First-principles data

Cu2CdSiSTe2Se (Cm), +1.2% shear strain between [100] and [010] | DFT (PBEsol) | theoretical E_g: 0.29 eV
YMo5 (P4/mmm), on the lattice of ScMo5 | hybrid DFT (HSE06) | theoretical E_g: 0.00 eV
r-boron nitride (R3m), +2% uniaxial strain along [11-20], other dimensions held | DFT (LDA) | theoretical E_g: 3.83 eV; vs experiment: unstrained BN (3-layer polytype, R3m): optical gap 5.95 eV (8 K, micro-photoluminescence)
TlK4CuO2S (P4/mmm) | DFT (r2SCAN) | theoretical E_g: 1.59 eV
Zn4SnSb (P4/mmm) | DFT (PBEsol) | theoretical E_g: 0.00 eV
Sb4Se3 (R-3m), +2% uniaxial strain along [1-100] | rVV10 | theoretical E_g: 0.00 eV
tetragonal perovskite potassium niobium oxide, -1% uniaxial strain along [001] | hybrid DFT (HSE06) | theoretical E_g: 2.94 eV
PbCdSn2Se4 (C2/m), +1.5% biaxial strain in the (010) plane | hybrid DFT (HSE06) | theoretical E_g: 0.71 eV
H4GeNCl3 (R3) | r2SCAN+rVV10 | theoretical E_g: 2.60 eV
Y2HfInN (P4/mmm) | HSE12s | theoretical E_g: 0.00 eV
CdHgZn2Se4 (Cm), -2% uniaxial strain along [100] | hybrid DFT (HSE06) | theoretical E_g: 1.28 eV
Hf2V3Co (R-3m) | DFT (r2SCAN) | theoretical E_g: 0.00 eV